First-principles data

Formula, expt., Theory, Result
B2 YAg, volume 23.70 Å³/atom (diffraction), DFT (PBE), volume 24.2 Å³ per atom
C14 ScMn2, -, optB88-vdW, spin moment of Mn 1.48 μB